First-principles data

* K [Im-3m], -1% uniaxial strain along [110]: r²SCAN volume per atom 77.3 Å³ per atom; vs experiment: unstrained K (Im-3m): volume 75.62 Å³/atom (diffraction)